Sn2Ca4SeS7 (space group Pm, no. 6)
functional: PBEsol
hole mass (harmonic mean over directions): 1.000 m_e
shear modulus (Hill average): 31.05 GPa
Young's modulus (Hill average): 79.04 GPa
highest zone-centre vibration of the computed cell: 319.7 cm⁻¹
energy of mixing from Ca2SnS4 and Ca2SnSe4 in the Pbam structure: -3.755 meV/atom
Poisson's ratio (Hill average): 0.273

Ca3AlO (space group Pm-3m)
functional: LDA
volume: 21 Å³ per atom

rubidium copper sulfide (RbCuS) (space group Cmcm, no. 63)
functional: r2SCAN
lowest optical phonon at the zone centre (negative if imaginary): 46.07 cm⁻¹
mean electronic relative permittivity: 3.432
long-wavelength refractive index (mean over directions): 1.853

GeSi9C2 (space group Pmm2, no. 25), under uniaxial strain of +0.8% in the [100] direction
functional: LDA
calculated band gap: 0.0 eV

Sc3AsS2 (space group P-3m1, no. 164)
functional: BEEF-vdW
density of states within about 0.2 eV of the Fermi level: 0.493 states/eV per atom

Ga3In3N2P2As2 (space group P1, no. 1)
functional: HSE06
density of states within about 0.4 eV of the Fermi level: 0.035 states/eV per atom
energy of mixing from Ga3NPAs and In3NPAs in the Cm structure: 61.26 meV/atom

VH4O2Cl2 (space group C2/m, no. 12)
functional: LDA+U
remark: not the ground state
calculated band gap: 2.1 eV

AuAg2Zn intermetallic (space group P4/mmm, no. 123), at the lattice parameters of AuCu2Zn
functional: optB88-vdW
lowest optical phonon at the zone centre (negative if imaginary): 130.0 cm⁻¹

NbMo5PtIr intermetallic (space group Pmm2, no. 25)
functional: PBEsol
lowest optical phonon at the zone centre (negative if imaginary): 74.94 cm⁻¹

Zn5SeTe4 (space group I-4m2, no. 119)
functional: Stillinger-Weber (force field)
bulk modulus: 59 GPa

NiGaP (space group F-43m)
functional: AM05
lowest optical phonon at the zone centre (negative if imaginary): 220.5 cm⁻¹

barium magnesium bismuth hydride (BaMgBiH) (space group P3m1, no. 156)
functional: LAK
mean electron effective mass: 0.24 electron masses

Ga3InAs2Sb2 (space group Pm, no. 6)
functional: PET-OMAD-S (machine-learned potential)
volume: 27 Å³ per atom

Y2CBr2 (space group R-3m, no. 166)
functional: LDA
volume: 22 Å³ per atom

indium gallium arsenide (InGaAs2) (space group Cmmm, no. 65)
functional: r2SCAN
density: 5.150 g/cm³
mean distance to the nearest neighbour: 2.506 Å
lattice constant a: 9.966 Å
lattice constant b: 10.41 Å
lattice constant c: 4.156 Å
mean distance from In to its 4 nearest neighbours: 2.636 Å

zirconium gold germanide (ZrAuGe2) (space group P4/mmm, no. 123)
functional: PBEsol
formation energy: -0.5 eV per atom

LaYNiCu (space group Amm2)
functional: v2-sregTM
remark: doubtful
mean Fermi velocity: 2.979 10⁵ m/s

iron boride (FeB2) (space group P6_3/mmc, no. 194)
functional: HSEsol
volume: 7 Å³ per atom
experiment: FeB2 (P6/mmm): volume = 8.12 Å³/atom (diffraction)

ScWF6 (space group Fm-3m)
functional: OFR2
density of states within about 0.2 eV of the Fermi level: 1.414 states/eV per atom

strontium silver sulfide (SrAg2S2) (space group P-3m1, no. 164)
functional: HSE06
lowest optical phonon at the zone centre (negative if imaginary): 65.32 cm⁻¹

HfPdPtAu (space group F222)
functional: r2SCAN+SOC
remark: doubtful: it includes the strain energy of another functional's geometry
energy of mixing from HfPd2Au and HfPt2Au in the I4/mmm structure: -11.62 meV/atom

rhodium platinum nickel germanide (RhPtNi2Ge2) (space group P4mm, no. 99)
functional: HSE12s
calculated band gap: 0.0 eV

gallium phosphide (GaP) (space group I4mm, no. 107)
functional: PBEsol
elastic Debye temperature: 366.6 K
experiment: GaP (F-43m): Debye temperature = 446 K (300 K)

scandium zirconium nitride (ScZr3N) (space group Pm-3m, no. 221)
functional: LDA
formation energy: -0.9 eV per atom